Within GGA-PBEsol, Hf3Ga5 (Pmmm) (remark: without LO-TO splitting) is found to have an ω_max(Γ) of 217 cm-1.

Within GGA-PBEsol, Ta₃W₆Nb₂Mo intermetallic (Immm) is found to have a V/N of 16 Å^3/atom.

Within HSE, TiNb₃Cu₂Al₆ intermetallic (R3m) is found to have a theoretical E_g of 0.0 eV.

Within SevenNet-l3i5 (machine-learned potential), Li₂BaGeO₄ (I4̄2m) is found to have an elastic constant C44 of 29.83 GPa, an isotropic Poisson ratio (VRH) of 0.306, a polycrystalline longitudinal sound velocity of 5.161 km/s, a transverse wave speed c_T in a polycrystalline solid of 2.730 km/s and a θ_D from the mean sound velocity of 381.2 K.

Au₃Sn₆BiSb₂ (gold tin bismuth antimonide) (C2/m) was studied in GGA-PBEsol, where its heat of formation equals -0.1 eV per atom.

zirconium trisulphide (P2₁/m) was studied in r²SCAN+D3(BJ), where its V/N equals 21 Å^3/atom.

Within GGA-PBEsol, Ti₆InGaN₂ (titanium indium gallium nitride) (Fm3̄m) is found to have a mean density of states in a window of roughly ±0.4 eV centred on E_F of 1.077 states/eV per atom, a Voigt–Reuss–Hill shear modulus of 30.14 GPa, a Hill-averaged Young's modulus of 85.45 GPa, a highest Γ-point phonon frequency of the simulation cell of 632.7 cm-1, an isotropic Poisson ratio (VRH) of 0.418 and a polycrystalline longitudinal sound velocity of 5.968 km/s.

L12 PdCu3 (Pm-3m) (at 3 GPa) was studied in GGA-PBEsol, where its V/N equals 12 Å^3/atom. In the lab, PdCu3 (Pm-3m) at ambient pressure shows a volume of 12.56 Å³/atom (diffraction).

Ba3SrPd4Ag2 (C2) was studied in PET-OMAD-S (machine-learned potential), where its compression modulus equals 52 GPa.

Al₆Ge₅ (aluminum germanide) (R3̄c) was studied in GGA-PBEsol (remark: without LO-TO splitting), where its ω_max(Γ) equals 348 cm-1.

Within r²SCAN+D3(BJ), bromellite (beryllium monoxide) ((101̄0) biaxial strain, ε = -1%) is found to have a theoretical minimum direct band gap of 8.788 eV. In the lab, unstrained BeO (P63mc) shows a band gap of 10.6 eV.

Within GGA-PBEsol, Cu₂CoCrO₄ (copper cobalt chromium oxide) (C2/m) (biaxially strained by +2.4% in the (001) plane, cell otherwise fixed) is found to have a highest Γ-point phonon frequency of the simulation cell of 683.2 cm-1, a largest on-site spin moment of 2.425 μB and an average of the two in-plane principal stresses (tension taken as positive) of 7.331 GPa.

CsLaTe₂ (cesium lanthanum telluride) (R3m) was studied in r²SCAN, where its V/N equals 44 Å^3/atom.

Bi₂S₂Te (C2/m) was studied in r²SCAN+D3(BJ), where its lattice parameter a equals 7.198 Å, its b-axis lattice constant equals 4.156 Å, its lattice parameter c equals 9.926 Å, its D_calc equals 7.027 g/cm³, its average nearest-neighbour interatomic distance equals 2.844 Å and its cell angle beta (conventional cell) equals 104.0 °.

Within GGA-PBEsol, Lu₂PdAg intermetallic (P4/mmm) (uniaxial strain ∥ [110]: +0.5%) is found to have an elastic strain energy of 0.147 meV per atom and an axial stress under uniaxial loading (tensile positive) of 0.514 GPa.

Within GGA-PBEsol, InMnGaF₆ (indium manganese gallium fluoride) (P312) (remark: without LO-TO splitting) is found to have an ω_max(Γ) of 485 cm-1.

MnCoPtAl intermetallic (F4̄3m) was studied in MACE-MPA-0 (machine-learned potential), where its lowest optical-branch frequency at the BZ center (negative for an imaginary mode) equals 160.8 cm-1.

Ca₃Sb₂S₄Te₂ (R3̄m) (biaxially strained by +1.5% in the (0001) plane, cell otherwise fixed) was studied in HSE06+D3(BJ), where its lowest optical-branch frequency at the BZ center (negative for an imaginary mode) equals 27.18 cm-1.

Within HSE12s+SOC, Hf2TaWC4 (Cmmm) is found to have a theoretical E_g of 0.0 eV.

SrPdO3 (C2/m) (+2% biaxial strain in the (010) plane) was studied in GGA-PBEsol, where its low-frequency dielectric constant equals 20.

As₂Sb₂S₃ (R3̄m) was studied in rVV10, where its V/N equals 24 Å^3/atom.

Within SevenNet-0 (machine-learned potential), SrAg2Se2 (P-3m1) (remark: without LO-TO splitting) is found to have an ω_max(Γ) of 150 cm-1.

Within optB86b-vdW, W4S5Se3 (P3m1) is found to have a V/N of 19 Å^3/atom.

LaPdGe₂Si (I4mm) was studied in MACE-MPA-0 (machine-learned potential), where its lowest optical-branch frequency at the BZ center (negative for an imaginary mode) equals 86.67 cm-1.

tantalum(V) oxide (Cmmm) (+3% [001]/[100] shear strain) was studied in GGA-PBEsol (remark: doubtful: two programs disagree under PBEsol), where its low-frequency dielectric constant equals 130. Measurements on unstrained Ta2O5 (phase not stated) find a static permittivity of 25 (bulk material).

Within PET-MAD-S 1.6 (machine-learned potential), CsLiAgCl2I (P21) is found to have a heat of formation of -1.5 eV per atom.

MgHg₃Ir₂Cu₆ intermetallic (R3m) was studied in GGA-PBEsol, where its compression modulus equals 149 GPa.

Within GGA-PBEsol, Sn5SeTe4 (R-3m) is found to have an elastic constant C44 of 50.15 GPa, an isotropic Poisson ratio (VRH) of 0.245, a polycrystalline longitudinal sound velocity of 3.676 km/s, a transverse wave speed c_T in a polycrystalline solid of 2.136 km/s and a θ_D from the mean sound velocity of 227.0 K.

Within GGA-PBEsol, CaZnO₂ (calcium zinc oxide) (P4̄m2) is found to have a theoretical E_g of 1.2 eV.

MgSe (P42/mnm) (-0.8% biaxial strain in the (100) plane) was studied in G0W0+BSE, where its index of refraction n at a wavelength of 589 nm accounting for electron-hole attraction equals 2.188. Experiment gives unstrained MgSe (halite type, Fm-3m) a refractive index of 2.48 (at 589 nm).

Sr₂AuBiO₆ (strontium gold bismuth oxide) (C2/m) ((010) biaxial strain, ε = -0.8%) was studied in GGA-PBEsol, where its elastic strain energy equals 0.870 meV per atom and its average of the two in-plane principal stresses (tension taken as positive) equals -1.165 GPa.

Within HSE, Ba4O3 (P-43m) (+3.6% biaxial strain in the (111) plane) is found to have a theoretical E_g of 0.4 eV.